Relaxed structures from a DFT study of interstitial Li in GeSe2 (I-42d)

They can include metastable forms and reference structures, such as a clean host or a free molecule. Learned potentials proposed many of the starting structures, and made any amorphous part.

A periodic cell (Ge32LiSe64, charge -1), relaxed in r2SCAN+rVV10:
97
Lattice="0 -11.5864 -9.6418 -11.5864 0 -9.6418 11.5864 0 -9.6418" pbc="T T T"
Ge -0.007 -8.68 -26.426
Se -1.554 -10.233 -25.392
Ge -2.88 -8.763 -24.091
Se 1.422 -10.121 -22.918
Se -1.427 -7.273 -22.927
Se -4.31 -10.081 -22.746
Ge 2.886 -11.526 -21.663
Ge -2.888 -5.858 -21.697
Ge -2.848 -11.547 -21.603
Ge 2.85 -5.813 -21.623
Se -7.233 -10.221 -20.579
Se 4.375 -10.16 -20.452
Se -4.372 -7.232 -20.474
Se -1.429 -10.118 -20.357
Se 1.448 -7.265 -20.375
Se -1.504 -4.389 -20.44
Ge 0.004 -5.776 -19.26
Ge -5.742 -5.732 -19.218
Se 7.216 -10.088 -18.154
Se -7.237 -7.254 -18.15
Se -1.353 -1.434 -18.172
Se -10.131 -10.083 -18.088
Se -4.386 -10.146 -18.059
Se -1.418 -7.306 -18.09
Se 1.466 -4.366 -18.051
Se 1.451 -10.169 -17.961
Se 4.379 -7.219 -18.047
Se -4.454 -4.199 -18.012
Ge -5.871 -8.715 -16.9
Ge 5.821 -8.688 -16.863
Ge 0.08 -2.822 -16.905
Ge 0.014 -8.717 -16.782
Li -2.91 -5.696 -16.729
Ge -5.818 -2.855 -16.288
Se -7.727 -4.685 -15.81
Se -3.847 -1.075 -15.826
Se 4.366 -10.122 -15.661
Se -10.031 -7.139 -15.749
Se 4.345 -4.312 -15.651
Se 1.512 -1.399 -15.677
Se -7.288 -10.106 -15.633
Se -1.498 -10.139 -15.641
Se 7.26 -7.282 -15.618
Se 1.436 -7.247 -15.603
Se -4.509 -7.308 -15.516
Se -1.272 -4.158 -15.479
Ge -8.797 -3.145 -14.482
Ge -2.82 -2.597 -14.457
Ge -2.938 -8.726 -14.401
Ge 2.939 -8.684 -14.439
Ge -8.727 -8.621 -14.442
Ge 2.922 -2.854 -14.435
Ge 8.68 -2.931 -14.442
Se -4.352 -4.206 -13.484
Se -7.245 -1.603 -13.436
Se 1.517 -10.176 -13.28
Se -1.53 -7.177 -13.308
Se -4.368 -10.162 -13.192
Se 4.356 -7.214 -13.237
Se 7.254 -4.372 -13.216
Se 1.493 -4.312 -13.231
Se 4.334 -1.4 -13.217
Se -7.288 -7.309 -13.101
Se -10.244 -4.335 -13.017
Se -1.349 -1.448 -12.999
Ge -2.986 -5.661 -12.168
Ge -8.614 -0.12 -12.179
Ge 2.919 -5.769 -12.017
Ge 8.658 -0.044 -11.995
Se -1.444 -10.16 -10.873
Se -4.365 -7.151 -10.939
Se 1.417 -7.217 -10.894
Se -1.481 -4.332 -10.924
Se -10.112 -1.45 -10.919
Se -7.267 -4.351 -10.823
Se 4.336 -4.337 -10.778
Se 7.231 -1.456 -10.757
Se -4.311 -1.434 -10.809
Se 1.489 -1.405 -10.789
Ge 0.093 -11.543 -9.697
Ge -0.094 -5.824 -9.691
Ge -5.801 -0.016 -9.658
Ge -5.798 -5.773 -9.645
Ge 0.018 -0.009 -9.567
Ge 5.723 -0.073 -9.513
Se -1.469 -7.286 -8.452
Se 1.352 -4.369 -8.516
Se -4.349 -4.341 -8.433
Se -1.457 -1.456 -8.417
Se -7.237 -1.44 -8.426
Se 4.388 -1.486 -8.25
Ge -5.791 -2.894 -7.232
Ge -0.048 -2.949 -7.226
Se -1.513 -4.388 -6.039
Se -4.355 -1.477 -5.993
Se 1.357 -1.575 -5.937
Se -1.485 -1.458 -3.601

A periodic cell (Ge32LiSe64, atomic moments summing to 0.6 μB), relaxed in r2SCAN+rVV10:
97
Lattice="0 -11.5864 -9.6418 -11.5864 0 -9.6418 11.5864 0 -9.6418" pbc="T T T"
Se -1.47 -10.163 -25.355
Ge -2.882 -8.717 -24.116
Se 1.434 -10.149 -22.935
Se -1.436 -7.247 -22.937
Se -4.308 -10.113 -22.846
Ge -2.863 -11.562 -21.658
Ge 2.896 -11.559 -21.702
Ge 2.875 -5.797 -21.677
Se -7.234 -10.18 -20.55
Se 4.358 -10.14 -20.506
Se 1.459 -7.255 -20.456
Se -4.353 -7.245 -20.519
Se -1.48 -4.368 -20.484
Se -1.428 -10.128 -20.44
Ge 0.016 -5.779 -19.32
Se -1.405 -7.325 -18.171
Se -4.418 -4.223 -18.164
Se -10.134 -10.122 -18.099
Se -4.369 -10.124 -18.087
Se 7.22 -10.12 -18.121
Se -7.236 -7.215 -18.111
Se 4.364 -7.237 -18.075
Se 1.454 -4.375 -18.076
Se -1.392 -1.448 -18.146
Se 1.451 -10.155 -18.031
Ge -5.847 -8.703 -16.912
Ge 5.803 -8.692 -16.877
Ge 0.054 -2.857 -16.918
Ge 0.018 -8.716 -16.829
Li -2.909 -5.732 -16.833
Ge -5.817 -2.857 -16.613
Se -7.534 -4.515 -15.768
Se -4.02 -1.253 -15.79
Se -7.268 -10.119 -15.674
Se -1.496 -10.131 -15.68
Se 4.349 -10.13 -15.679
Se 7.25 -7.265 -15.66
Se -10.109 -7.218 -15.719
Se 4.339 -4.327 -15.681
Se 1.48 -1.429 -15.693
Se 1.433 -7.247 -15.639
Se -4.483 -7.288 -15.537
Se -1.299 -4.238 -15.521
Ge -8.718 -8.67 -14.468
Ge 2.913 -8.696 -14.464
Ge -8.756 -3.012 -14.48
Ge 2.909 -2.879 -14.467
Ge -2.904 -8.705 -14.426
Ge -2.851 -2.735 -14.449
Se -4.347 -4.266 -13.382
Se -7.246 -1.534 -13.359
Se 1.487 -10.167 -13.281
Se -1.491 -7.182 -13.301
Se 4.336 -7.229 -13.268
Se 1.473 -4.324 -13.255
Se 7.258 -4.348 -13.26
Se 4.337 -1.421 -13.269
Se -4.345 -10.134 -13.224
Se -7.283 -7.28 -13.2
Se -10.198 -4.338 -13.141
Se -1.383 -1.453 -13.111
Ge 2.897 -5.788 -12.053
Ge 8.694 -5.822 -12.085
Ge -2.953 -5.723 -12.112
Ge -8.643 -0.062 -12.128
Ge 8.68 -0.016 -12.036
Se -1.442 -10.152 -10.864
Se -4.367 -7.191 -10.909
Se 1.421 -7.224 -10.881
Se -1.481 -4.336 -10.888
Se -10.109 -1.453 -10.893
Se -7.255 -4.352 -10.845
Se 4.329 -4.351 -10.84
Se -4.317 -1.428 -10.83
Se 1.477 -1.422 -10.834
Se 7.232 -1.436 -10.828
Ge 0.053 -11.574 -9.693
Ge -0.05 -5.799 -9.679
Ge 5.815 -5.775 -9.665
Ge -5.794 -0.003 -9.663
Ge -5.801 -5.781 -9.648
Ge 0.016 -0.004 -9.622
Ge 5.75 -0.024 -9.607
Se -1.459 -7.258 -8.457
Se 1.395 -4.353 -8.492
Se -4.355 -4.343 -8.442
Se 4.358 -1.455 -8.386
Se -7.227 -1.435 -8.437
Se -1.441 -1.447 -8.441
Ge -0.002 -8.689 -7.233
Ge -5.79 -2.892 -7.237
Ge -0.018 -2.914 -7.239
Se -1.475 -4.357 -6.051
Se -4.346 -1.46 -6.023
Se 1.396 -1.502 -5.99
Ge -2.891 -2.905 -4.831
Se -1.467 -1.438 -3.629

A periodic cell (Ge32LiSe64, charge +1), relaxed in r2SCAN+rVV10:
97
Lattice="0 -11.5864 -9.6418 -11.5864 0 -9.6418 11.5864 0 -9.6418" pbc="T T T"
Se -1.431 -10.136 -25.303
Se 1.5 -10.249 -23.038
Se -1.502 -7.129 -23.037
Se -4.351 -10.101 -22.877
Ge 8.686 -11.585 -21.69
Li 0.008 -8.689 -21.687
Se -7.243 -10.152 -20.5
Se 4.325 -10.159 -20.468
Se -4.333 -7.225 -20.471
Se -1.421 -4.343 -20.506
Se -1.563 -10.192 -20.347
Se 1.559 -7.187 -20.346
Ge -0.003 -0.001 -19.279
Ge -0.023 -5.77 -19.24
Se -10.144 -10.141 -18.075
Se -4.358 -10.149 -18.077
Se 1.45 -10.12 -18.087
Se 7.23 -10.123 -18.09
Se -1.451 -7.257 -18.084
Se -7.23 -7.25 -18.085
Se 4.357 -7.223 -18.072
Se -4.351 -4.349 -18.072
Se 1.435 -4.333 -18.07
Se -1.447 -1.441 -18.072
Ge -5.782 -8.685 -16.88
Ge -0.003 -8.693 -16.857
Ge 5.778 -8.695 -16.882
Ge -0.005 -2.881 -16.869
Se -7.235 -10.123 -15.681
Se -1.459 -10.13 -15.672
Se 4.338 -10.133 -15.675
Se 1.449 -7.252 -15.672
Se 7.229 -7.259 -15.677
Se -10.156 -7.244 -15.658
Se -4.346 -7.247 -15.667
Se -7.248 -4.333 -15.673
Se -1.438 -4.328 -15.662
Se 4.354 -4.34 -15.663
Se -4.344 -1.46 -15.673
Se 1.461 -1.462 -15.671
Ge -8.667 -8.669 -14.5
Ge -2.9 -8.686 -14.458
Ge 2.898 -8.691 -14.464
Ge 8.668 -8.71 -14.501
Ge -2.902 -2.9 -14.47
Ge 2.899 -2.908 -14.46
Se -4.335 -10.137 -13.257
Se 1.456 -10.135 -13.26
Se -1.455 -7.24 -13.262
Se 4.333 -7.237 -13.267
Se -10.123 -4.36 -13.271
Se -4.337 -4.337 -13.256
Se 4.344 -1.459 -13.252
Se -7.244 -1.449 -13.258
Se -1.463 -1.426 -13.278
Se -7.235 -7.276 -13.235
Se 1.458 -4.34 -13.246
Se 7.243 -4.333 -13.248
Ge -8.658 -5.775 -12.08
Ge -2.893 -5.791 -12.061
Ge 2.898 -5.795 -12.051
Ge -2.93 -0.018 -12.082
Ge 8.666 -5.763 -12.024
Ge 2.916 -0.034 -12.027
Se -4.349 -7.224 -10.859
Se -7.233 -4.35 -10.855
Se 1.412 -1.451 -10.87
Se -4.358 -1.441 -10.857
Se -1.449 -10.151 -10.845
Se 1.446 -7.229 -10.848
Se -1.452 -4.359 -10.843
Se 4.346 -4.355 -10.847
Se -10.14 -1.432 -10.846
Se 7.235 -1.436 -10.846
Ge -5.782 -5.787 -9.64
Ge 0.003 -5.79 -9.641
Ge 5.787 -5.785 -9.631
Ge -5.806 -0.001 -9.642
Ge 0.021 -0.022 -9.599
Ge 5.798 -0.006 -9.626
Se -1.444 -7.234 -8.434
Se -4.345 -4.331 -8.445
Se 1.448 -4.348 -8.435
Se -7.239 -1.457 -8.442
Se -1.435 -1.456 -8.424
Se 4.35 -1.444 -8.426
Ge -0.001 -8.688 -7.251
Ge -5.794 -2.897 -7.233
Ge 0.003 -2.913 -7.226
Ge 5.792 -2.899 -7.233
Se -1.467 -4.331 -6.032
Se -4.361 -1.451 -6.019
Se 1.433 -1.467 -6.014
Ge -2.903 -2.884 -4.82
Ge 2.904 -2.889 -4.822
Se -1.46 -1.45 -3.608
Ge 2.893 -0.003 -2.42

A periodic cell (Ge32LiSe64, charge +1), relaxed in r2SCAN+rVV10:
97
Lattice="0 -11.5864 -9.6418 -11.5864 0 -9.6418 11.5864 0 -9.6418" pbc="T T T"
Se -1.449 -10.127 -25.319
Ge -2.883 -8.686 -24.104
Se -4.331 -10.118 -22.89
Se 1.454 -10.129 -22.893
Se -1.451 -7.232 -22.903
Ge 2.902 -5.805 -21.684
Se -1.46 -10.15 -20.508
Se -7.237 -10.147 -20.489
Se 4.327 -10.147 -20.479
Se -4.337 -7.237 -20.486
Se 1.429 -7.224 -20.495
Se -1.463 -4.35 -20.48
Ge 5.822 -11.573 -19.33
Ge -5.79 -5.806 -19.28
Ge -0.005 -5.779 -19.279
Ge -0.001 -0.001 -19.276
Se 1.387 -10.027 -18.212
Se 7.242 -10.172 -18.061
Se -10.144 -10.138 -18.082
Se -4.354 -10.133 -18.081
Se 4.354 -7.257 -18.091
Se -7.232 -7.238 -18.067
Se -1.453 -7.229 -18.075
Se -4.341 -4.357 -18.078
Se 1.439 -4.346 -18.069
Se -1.44 -1.453 -18.076
Ge -11.579 -8.69 -16.875
Ge -5.795 -8.695 -16.867
Ge 5.829 -8.666 -16.901
Ge 0.001 -2.894 -16.866
Ge 5.789 -2.9 -16.876
Ge -0.029 -8.654 -16.844
Ge -5.767 -2.938 -16.844
Se -7.241 -10.136 -15.666
Se -1.436 -10.13 -15.656
Se -10.139 -7.251 -15.662
Se -4.34 -7.26 -15.664
Se 1.48 -7.243 -15.685
Se 7.254 -7.241 -15.672
Se -7.277 -4.348 -15.685
Se -1.455 -4.333 -15.668
Se 4.347 -4.339 -15.666
Se -4.36 -1.462 -15.654
Se 1.447 -1.456 -15.66
Se 4.456 -10.082 -15.535
Ge -8.685 -8.692 -14.466
Ge -2.898 -2.906 -14.453
Ge 2.896 -2.9 -14.464
Ge 8.676 -2.901 -14.465
Ge -2.894 -8.686 -14.45
Ge 2.882 -8.663 -14.416
Ge -8.676 -2.926 -14.415
Se 1.455 -10.151 -13.26
Se -4.332 -10.149 -13.268
Se -7.25 -7.246 -13.254
Se -1.451 -7.242 -13.251
Se 7.244 -4.354 -13.261
Se 1.456 -4.342 -13.253
Se 4.339 -1.457 -13.253
Se -7.247 -1.438 -13.263
Se -1.462 -1.439 -13.272
Se 4.34 -7.23 -13.238
Se -10.134 -4.354 -13.231
Se -4.342 -4.346 -13.25
Ge -2.883 -11.584 -12.062
Ge -2.897 -5.796 -12.054
Ge 8.689 -5.794 -12.053
Ge -2.91 -0.007 -12.063
Ge 2.896 -0.002 -12.071
Ge 2.892 -5.784 -12.044
Ge -8.689 -0.003 -12.032
Se -4.343 -7.237 -10.853
Se -1.45 -4.355 -10.853
Se 4.36 -4.362 -10.852
Se 7.252 -1.442 -10.872
Se -1.445 -10.15 -10.846
Se 1.46 -7.23 -10.834
Se -7.253 -4.361 -10.829
Se -10.146 -1.442 -10.849
Se -4.351 -1.439 -10.849
Se 1.463 -1.445 -10.842
Ge -0.003 -5.794 -9.652
Ge -0.026 -0.018 -9.686
Ge -5.787 -5.797 -9.65
Ge -5.793 -0.003 -9.634
Se 4.406 -1.563 -8.572
Se 1.44 -4.33 -8.455
Se -1.431 -7.234 -8.433
Se -4.359 -4.354 -8.435
Se -7.237 -1.45 -8.437
Se -1.449 -1.418 -8.418
Ge -0.035 -2.925 -7.26
Li 2.899 -0.003 -7.231
Se -1.464 -4.346 -6.034
Se -4.346 -1.46 -6.035
Se 1.336 -1.507 -5.891
Se -1.462 -1.469 -3.61

A periodic cell (Ge16LiSe32, charge +1), relaxed in r2SCAN+rVV10 with forces of up to 0.18 eV/Å left:
49
Lattice="-11.5864 0 0 0 -11.5864 0 -5.7932 -5.7932 9.6418" pbc="T T T"
Ge -11.578 -5.77 0.001
Ge -5.772 -5.751 0.004
Se -7.201 -7.315 1.125
Se -10.16 -4.205 1.116
Se -10.125 -10.099 1.205
Se -4.334 -10.106 1.215
Se -7.214 -1.416 1.208
Se -1.423 -1.389 1.219
Se -1.419 -7.178 1.262
Se -4.35 -4.342 1.258
Ge -11.607 -8.705 2.405
Ge -5.735 -2.812 2.413
Ge -5.772 -8.706 2.465
Ge -11.578 -2.813 2.452
Li -8.659 -5.754 2.558
Se -10.075 -12.979 3.6
Se -4.299 -12.966 3.625
Se -13.053 -10.118 3.625
Se -7.265 -10.13 3.633
Se -4.344 -7.239 3.645
Se -13.017 -4.281 3.623
Se -10.247 -7.298 3.796
Se -7.082 -4.229 3.798
Ge -14.463 -14.427 4.842
Ge -8.694 -14.412 4.885
Ge -14.479 -8.672 4.86
Ge -8.656 -8.698 4.906
Se -13.034 -7.216 6.045
Se -7.216 -7.181 6.01
Se -10.125 -4.336 6.008
Se -4.31 -4.296 6.032
Se -13.017 -12.999 6.066
Se -7.255 -12.999 6.104
Se -10.121 -10.108 6.117
Se -4.337 -10.112 6.066
Ge -14.47 -5.752 7.234
Ge -8.673 -5.756 7.239
Ge -14.474 -11.559 7.253
Ge -8.682 -11.544 7.323
Se -13.015 -15.906 8.43
Se -7.225 -15.894 8.429
Se -15.924 -7.19 8.427
Se -10.129 -7.197 8.436
Se -15.903 -13.009 8.479
Se -10.102 -13.023 8.514
Se -13.043 -10.114 8.481
Se -7.221 -10.087 8.479
Ge -17.365 -17.336 9.633
Ge -11.571 -17.335 9.639

A periodic cell (Ge32LiSe64, charge +1), relaxed in r2SCAN+rVV10:
97
Lattice="0 -11.5864 -9.6418 -11.5864 0 -9.6418 11.5864 0 -9.6418" pbc="T T T"
Se -1.469 -10.148 -25.303
Ge -2.915 -8.701 -24.093
Ge 2.913 -8.733 -24.047
Se -4.348 -10.152 -22.889
Se 1.456 -10.167 -22.87
Se -1.47 -7.262 -22.883
Ge -2.891 -5.792 -21.693
Ge 2.896 -5.797 -21.676
Se -7.232 -10.156 -20.477
Se 4.332 -10.16 -20.466
Se -1.46 -10.147 -20.471
Se -4.341 -7.234 -20.494
Se 1.439 -7.237 -20.495
Se -1.448 -4.356 -20.484
Ge -0.003 -11.58 -19.271
Ge 0 -5.793 -19.276
Ge 5.795 -5.799 -19.278
Se -7.189 -7.351 -18.191
Se -4.343 -10.152 -18.063
Se -10.148 -10.128 -18.085
Se 1.44 -10.141 -18.067
Se 7.232 -10.139 -18.074
Se -1.439 -7.242 -18.074
Se 4.349 -7.243 -18.079
Se 1.444 -4.345 -18.081
Se -1.434 -1.446 -18.071
Se -4.342 -4.382 -18.048
Ge 0.001 -8.687 -16.867
Ge 5.788 -8.69 -16.874
Ge 11.548 -8.729 -16.889
Ge 0.005 -2.902 -16.872
Ge 5.79 -2.909 -16.864
Ge -5.769 -8.73 -16.832
Li -8.686 -5.798 -16.811
Se -7.274 -10.149 -15.679
Se -1.45 -10.123 -15.662
Se 4.345 -10.126 -15.662
Se 7.24 -7.257 -15.666
Se 1.446 -7.248 -15.662
Se -1.448 -4.339 -15.671
Se 4.341 -4.346 -15.661
Se 1.443 -1.467 -15.653
Se -4.323 -1.448 -15.661
Se -4.362 -7.256 -15.639
Se -10.259 -7.316 -15.509
Se -7.119 -4.282 -15.514
Ge 2.895 -8.687 -14.461
Ge -2.874 -2.894 -14.454
Ge 2.896 -2.907 -14.455
Ge -2.892 -8.697 -14.443
Ge -8.703 -2.865 -14.409
Ge 8.687 -2.894 -14.448
Se -7.247 -7.231 -13.267
Se -1.453 -7.233 -13.265
Se -10.134 -4.359 -13.264
Se 7.251 -4.356 -13.261
Se -1.447 -1.436 -13.251
Se -4.338 -10.135 -13.242
Se 1.455 -10.128 -13.248
Se 4.341 -7.247 -13.248
Se -4.32 -4.329 -13.241
Se 1.451 -4.346 -13.241
Se 4.34 -1.466 -13.247
Se -7.247 -1.428 -13.236
Ge -2.901 -5.803 -12.053
Ge 2.897 -5.798 -12.059
Ge 8.692 -0.003 -12.05
Ge 2.889 -11.572 -12.037
Ge -2.899 -0.004 -12.041
Ge 2.906 -0.028 -12.032
Se -7.234 -4.357 -10.852
Se -1.447 -10.15 -10.847
Se -4.348 -7.236 -10.848
Se 1.468 -7.246 -10.829
Se -1.454 -4.365 -10.847
Se 4.324 -4.352 -10.824
Se -10.13 -1.437 -10.833
Se -4.339 -1.448 -10.832
Se 1.434 -1.443 -10.837
Se 7.242 -1.442 -10.85
Ge -0.019 -5.822 -9.668
Ge 5.814 -5.778 -9.669
Ge -5.79 -0.015 -9.626
Ge 5.806 0 -9.642
Ge 11.582 -0.004 -9.644
Se 1.397 -4.246 -8.553
Se -1.449 -7.218 -8.403
Se -4.354 -4.347 -8.436
Se -7.234 -1.45 -8.419
Se 4.362 -1.463 -8.44
Se -1.45 -1.441 -8.421
Ge -0.025 -2.869 -7.196
Ge 5.837 -2.869 -7.248
Se -1.435 -4.339 -6.004
Se -4.347 -1.47 -6.019
Se 1.478 -1.451 -6.037
Se -1.453 -1.452 -3.608

A periodic cell (Ge32LiSe64, charge -1), relaxed in r2SCAN+rVV10:
97
Lattice="0 -11.5864 -9.6418 -11.5864 0 -9.6418 11.5864 0 -9.6418" pbc="T T T"
Ge -0.016 -8.663 -26.409
Se -1.437 -10.132 -25.228
Se 1.545 -10.221 -22.956
Se -4.355 -10.163 -22.877
Se -1.53 -7.183 -22.932
Ge 8.741 -11.565 -21.621
Se -1.405 -10.161 -20.55
Se 4.38 -10.243 -20.591
Se -4.371 -7.146 -20.593
Se -1.49 -4.331 -20.564
Se -7.22 -10.141 -20.475
Se 1.431 -7.221 -20.536
Ge 0.103 -11.563 -19.351
Ge -0.1 -5.833 -19.36
Ge -0.005 -0.014 -19.255
Se -4.351 -10.114 -18.172
Se 4.375 -7.288 -18.171
Se 1.348 -4.358 -18.194
Se -10.171 -10.076 -18.076
Se 1.469 -10.089 -18.117
Se -1.455 -7.294 -18.106
Se -4.357 -4.355 -18.065
Se 7.209 -10.163 -18.035
Se -7.205 -7.225 -18.047
Se -1.464 -1.421 -18.04
Ge -5.712 -8.662 -16.908
Ge 5.757 -8.691 -16.868
Ge -0.074 -2.975 -16.911
Ge -5.795 -2.902 -16.862
Ge 0.005 -8.701 -16.803
Li 2.919 -0.112 -16.727
Ge 5.832 -2.951 -16.311
Se 3.852 -4.718 -15.86
Se -1.555 -10.249 -15.775
Se 1.549 -7.146 -15.768
Se 7.207 -7.256 -15.66
Se -1.507 -4.402 -15.691
Se 4.319 -10.098 -15.625
Se -4.298 -7.275 -15.633
Se -10.092 -7.242 -15.621
Se -7.238 -4.318 -15.632
Se -4.343 -1.484 -15.641
Se -7.07 -10.075 -15.526
Se 1.279 -1.644 -15.483
Ge -2.856 -8.771 -14.461
Ge 2.874 -8.613 -14.462
Ge 2.833 -3.207 -14.472
Ge -8.641 -8.662 -14.404
Ge 8.642 -8.688 -14.438
Ge -2.91 -2.946 -14.445
Se 4.367 -1.598 -13.5
Se 7.237 -4.171 -13.446
Se 1.421 -10.099 -13.294
Se -1.415 -7.268 -13.304
Se -10.107 -4.327 -13.252
Se -7.22 -7.214 -13.201
Se -4.32 -4.404 -13.231
Se -1.486 -1.481 -13.243
Se -7.263 -1.405 -13.231
Se -4.294 -10.076 -13.109
Se 4.303 -7.294 -13.116
Se 1.352 -4.35 -13.018
Ge 8.599 -5.657 -12.186
Ge 3.003 -0.15 -12.177
Ge 2.881 -11.514 -12.059
Ge -2.876 -5.873 -12.038
Ge 2.841 -5.837 -11.963
Ge -8.666 -5.749 -12.008
Ge -2.911 -0.023 -12.025
Se 1.49 -1.475 -10.933
Se -4.374 -7.235 -10.83
Se -1.485 -4.403 -10.801
Se 4.291 -4.357 -10.801
Se -7.236 -4.338 -10.772
Se -4.33 -1.456 -10.792
Se -10.087 -1.399 -10.802
Se 7.28 -1.446 -10.818
Se -1.45 -10.11 -10.726
Se 1.43 -7.27 -10.714
Ge 5.79 -5.771 -9.656
Ge -0.014 -5.789 -9.564
Ge -5.837 -0.059 -9.593
Ge 5.81 -0.027 -9.64
Ge -5.718 -5.724 -9.543
Se -1.347 -1.425 -8.532
Se 1.456 -4.339 -8.412
Se -7.12 -1.594 -8.381
Se 4.358 -1.446 -8.419
Se -1.449 -7.203 -8.303
Se -4.38 -4.317 -8.275
Ge 0.043 -2.843 -7.232
Se -3.86 -1.102 -6.187
Se 1.505 -1.4 -6.044
Se -1.367 -4.211 -5.944
Ge 2.902 -2.856 -4.806
Ge -2.791 -2.634 -4.849
Se -1.34 -1.449 -3.386

A periodic cell (Ge16LiSe32, charge -1), relaxed in r2SCAN+rVV10 with forces of up to 0.12 eV/Å left:
49
Lattice="-11.5864 0 0 0 -11.5864 0 -5.7932 -5.7932 9.6418" pbc="T T T"
Ge -11.475 -5.679 0.018
Se -10.201 -10.137 1.044
Se -1.381 -7.234 1.042
Se -7.107 -1.471 0.994
Se -4.36 -4.359 1.062
Se -4.343 -10.089 1.184
Se -7.229 -7.241 1.199
Se -10.158 -4.314 1.336
Se -1.443 -1.515 1.256
Ge -11.573 -8.67 2.283
Ge -5.734 -2.875 2.304
Ge -5.798 -8.679 2.519
Ge -11.594 -2.91 2.816
Se -9.61 -12.63 3.39
Se -13.415 -4.657 3.445
Se -7.419 -10.302 3.454
Se -13.109 -10.055 3.47
Se -4.18 -7.088 3.476
Se -4.321 -13.086 3.6
Se -10.169 -7.282 3.584
Se -7.194 -4.202 3.594
Li -11.472 -11.626 4.74
Ge -8.697 -8.77 4.711
Ge -2.981 -3.12 4.723
Ge -8.565 -14.22 4.757
Ge -2.885 -8.562 4.781
Se -7.248 -7.249 5.822
Se -10.065 -4.216 5.798
Se -4.32 -10.134 5.862
Se -13.093 -13.202 5.967
Se -13.025 -7.27 6.124
Se -7.122 -13.019 6.212
Se -10.073 -10.017 6.216
Se -4.405 -4.334 6.169
Ge -8.666 -5.726 7.025
Ge -14.494 -11.599 7.109
Ge -8.602 -11.561 7.317
Ge -14.511 -5.814 7.277
Se -10.124 -7.14 8.23
Se -7.218 -15.978 8.34
Se -13.037 -10.166 8.291
Se -13.062 -15.91 8.43
Se -15.914 -12.978 8.365
Se -10.128 -13.013 8.413
Se -7.208 -10.066 8.495
Se -15.933 -7.286 8.467
Ge -11.494 -17.293 9.544
Ge -11.645 -11.605 9.588
Ge -5.896 -5.9 9.63

A periodic cell (Ge32LiSe64, charge -1), relaxed in r2SCAN+rVV10:
97
Lattice="0 -11.5864 -9.6418 -11.5864 0 -9.6418 11.5864 0 -9.6418" pbc="T T T"
Se -1.49 -10.084 -25.447
Ge -2.854 -8.655 -24.085
Se -4.254 -10.2 -22.967
Se -1.418 -7.218 -22.878
Se 1.537 -10.013 -22.687
Ge 2.931 -5.845 -21.7
Ge 2.989 -11.563 -21.578
Se -1.404 -10.211 -20.589
Se -7.208 -10.141 -20.57
Se -4.37 -7.211 -20.572
Se 1.426 -7.209 -20.502
Se -1.447 -4.323 -20.449
Se 4.357 -10.095 -20.335
Ge -5.707 -11.528 -19.355
Ge 5.825 -11.575 -19.215
Ge 5.792 -5.787 -19.229
Ge 0.061 -5.714 -19.227
Ge -0.062 -0.085 -19.218
Se -10.145 -10.097 -18.206
Se -1.424 -7.284 -18.204
Se -4.424 -4.368 -18.191
Se 1.423 -10.153 -18.053
Se -4.325 -10.085 -18.105
Se -7.248 -7.277 -18.125
Se 7.245 -10.14 -17.984
Se 4.352 -7.18 -17.963
Se 1.406 -4.321 -17.96
Se -1.384 -1.489 -17.933
Ge -0.035 -8.676 -16.894
Ge -5.785 -8.669 -16.821
Ge 5.791 -8.674 -16.818
Ge 0.008 -2.96 -16.393
Se -1.884 -4.702 -15.868
Se 1.997 -1.053 -15.878
Se -7.343 -10.23 -15.799
Se -4.236 -7.145 -15.769
Se -1.471 -10.086 -15.653
Se 1.415 -7.239 -15.693
Se -7.281 -4.377 -15.711
Se 4.344 -10.114 -15.619
Se -10.129 -7.281 -15.627
Se 7.265 -7.235 -15.631
Se 4.41 -4.176 -15.619
Se -4.386 -1.575 -15.624
Ge -8.633 -8.739 -14.497
Ge 2.844 -8.678 -14.468
Ge -2.914 -8.618 -14.465
Ge -2.986 -3.178 -14.547
Ge -8.682 -2.924 -14.469
Ge 3.009 -2.613 -14.492
Li 0.15 -0.052 -14.518
Se 1.448 -4.152 -13.474
Se -4.365 -10.103 -13.297
Se -7.198 -7.274 -13.305
Se 4.257 -7.158 -13.329
Se -10.097 -4.384 -13.258
Se 7.28 -4.317 -13.276
Se -1.459 -1.677 -13.32
Se -7.264 -1.454 -13.27
Se 1.434 -10.14 -13.242
Se -1.482 -7.283 -13.138
Se -4.43 -4.332 -13.064
Se 4.47 -1.43 -13.033
Ge 2.82 -5.636 -12.2
Ge -2.824 -0.099 -12.146
Ge -2.906 -11.514 -12.049
Ge -2.945 -5.822 -11.99
Ge 8.717 -5.75 -12.037
Ge -8.711 -0.018 -12.044
Se 1.432 -7.122 -10.969
Se 4.32 -4.311 -10.938
Se -4.308 -1.444 -10.908
Se -1.414 -10.15 -10.835
Se -7.248 -4.383 -10.832
Se -1.494 -4.341 -10.826
Se -10.117 -1.453 -10.798
Se 1.481 -1.435 -10.831
Se 7.275 -1.388 -10.817
Se -4.346 -7.266 -10.733
Ge 5.71 -5.813 -9.728
Ge 0.011 -5.743 -9.674
Ge 0.014 -0.014 -9.639
Se -7.126 -1.444 -8.571
Se -1.394 -7.187 -8.426
Se -4.323 -4.342 -8.422
Se 1.455 -4.326 -8.443
Se -1.438 -1.448 -8.443
Se 4.354 -1.439 -8.42
Ge 0.067 -8.665 -7.299
Ge 5.77 -2.945 -7.262
Ge -5.724 -2.83 -7.251
Ge 0.008 -2.889 -7.234
Se -4.277 -1.382 -6.057
Se -1.446 -4.305 -6.019
Se 1.449 -1.467 -6.009
Ge -2.879 -2.842 -4.819
Se -1.462 -1.398 -3.594
